First-principles data

Within PBE, ferroelectric LiTaO3 (R3c) (+1.2% biaxial strain in the (0001) plane) is found to have a volume of 11.0 Å^3/atom. Experimentally, unstrained LiTaO3 (R3c) has a volume of 10.56 Å³/atom (diffraction).
spinel MgRh2O4 was studied in r²SCAN, where its unit-cell parameter a equals 8.551 Å, its crystallographic density Dx equals 6.248 g/cc and its mean distance to the closest neighbouring atom equals 2.014 Å. Measurements on it find a = 8.53 Å (spinel).
cubic zirconium oxide was studied in PBE, where its electron band mass equals 0.83 m₀.
Within r²SCAN+rVV10, Ga2AsSb (R3m) (+1.5% [0001] uniaxial strain) is found to have a density of states within about 0.2 eV of the Fermi energy of 0.015 states/eV per atom.
A two-dimensional crystal of zinc diiodide was studied in HSE06, where its calculated electronic band gap equals 3.90 eV.
InGa2YN4 (P-42m) was studied in SevenNet-0 (machine-learned potential), where its heat of formation equals -0.50 eV atom⁻¹.
Within PBE, SnGeSe2 (R-3m) is found to have a volume of 25.4 Å^3/atom.
Ga4AlPSb4 (Cm) was studied in PET-MAD-S 1.6 (machine-learned potential), where its Voigt–Reuss–Hill shear modulus equals 32.77 GPa and its E_Hill equals 81.55 GPa.
PbCdS2 (P3m1) was studied in LDA, where its heat of formation equals -0.50 eV atom⁻¹.
Within r²SCAN, Ni4GeSi (P-6m2) (P = 7.5 GPa) is found to have a density of states within about 0.2 eV of the Fermi energy of 0.532 states/eV per atom.
hexagonal close-packed osmium (+0.75% (0001) biaxial strain) was studied in PBEsol, where its volume equals 14.1 Å^3/atom. Experimentally, unstrained Os (P63/mmc) has a volume of 13.98 Å³/atom (diffraction).
Within PBE, goethite (HFeO2) (Pnma) (remark: not the ground state; doubtful) is found to have a magnetic moment per atom of 1.03 Bohr magnetons per atom.
Within PBE+D3(BJ), TaPtSe4 (P2/m) is found to have a volume of 21.7 Å^3/atom.
scandium mononitride (P63/mmc) was studied in LDA, where its bulk modulus B equals 183 GPa. In experiments on ScN (Fm-3m), the bulk modulus is 221 GPa (powder, synchrotron XRD in a diamond anvil cell to 53.9 GPa).
Within MACE-MPA-0 (machine-learned potential), CsBe2BO3F2 (R32) is found to have a volume of 14.5 Å^3/atom. When it is measured, the volume is 13.58 Å³/atom (293 K, diffraction).
yttrium orthoniobate (P-4m2) (P = 2 GPa) was studied in GW (G0W0 from PBE), where its calculated electronic band gap equals 2.76 eV. Experimentally, YNbO4 (monoclinic fergusonite, C2/c) at ambient pressure has a band gap of 4.55 eV (powder, UV-vis diffuse reflectance).
Within HSE06, a two-dimensional crystal of GST-124 (+1% equibiaxial in-plane strain) is found to have a calculated electronic band gap of 0.49 eV.
Within PBEsol, Cd5S4Se (R3m) (+1.6% (10-10) biaxial strain) (remark: doubtful: the differences between the cells may be largely numerical noise or rounding) is found to have an electron band mass of 0.09 m₀.
dhcp Pd (P63/mmc) was studied in MACE-MPA-0 (machine-learned potential), where its bulk modulus B equals 142 GPa. As measured, Pd (Fm-3m) has a bulk modulus of 180.8 GPa (300 K).
InAlO3 (Pm-3m) was studied in r²SCAN, where its volume equals 9.9 Å^3/atom.
HfGeO4 (P4/mmm) was studied in PET-OMat-S (machine-learned potential), where its lowest optical phonon frequency at Γ (imaginary shown as negative) equals -376.5 cm^-1.
Within LDA, SrPbZr2O6 (Pmm2) (at the lattice parameters of BaPbZr2O6) is found to have a Sr-site bond length averaged over the 12 nearest neighbours of 2.911 Å.
tetragonal strontium titanium oxide (I4/mcm) (-3% (001) biaxial strain) was studied in LDA, where its electron band mass equals 0.65 m₀. Measurements on unstrained SrTiO3 (I4/mcm) find an electron mass of 1.5 m_e (single crystal, quantum oscillations).
Within PBEsol+U, Be3HgO4 (I-42m) is found to have a volume of 9.0 Å^3/atom.
Within PET-OMat-S (machine-learned potential), monoclinic CoGe (C2/m) (-2.4% biaxial strain in the (001) plane) is found to have a volume of 13.0 Å^3/atom.
Within PBEsol, GdLaPd4 (F-43m) (-1% (001) biaxial strain) (remark: doubtful) is found to have a density of states within about 0.2 eV of the Fermi energy of 0.450 states/eV per atom and a spin polarization around the Fermi energy of -28.03 %.
Within PBE, Mn5FeSn2 (Amm2) (+2.4% (010) biaxial strain) is found to have a maximum first-shell bond length around iron of 3.078 Å and a strain perpendicular to the (010) plane of -1.560 %.
Pt8GeSi3 (P2/m) (+0.5% biaxial strain in the (001) plane) was studied in PBE, where its volume equals 16.2 Å^3/atom.
HfZrNb2O8 (Pm) was studied in PBEsol, where its volume equals 10.9 Å^3/atom.
Within SCAN, W2MoO9 (P4/mmm) is found to have a calculated lowest direct bandgap of 0.904 eV.
Hf3ZrNb2N6 (P3m1) (-3% (0001) biaxial strain) was studied in PBEsol, where its density of states within about 0.4 eV of the Fermi energy equals 0.324 states/eV per atom.
zincblende gallium bismide was studied in PET-OMAD-S (machine-learned potential), where its longitudinal wave velocity of the polycrystalline aggregate equals 2.848 km s⁻¹, its vt (polycrystal) equals 1.439 km s⁻¹ and its Debye temperature derived from elastic moduli equals 151.8 K.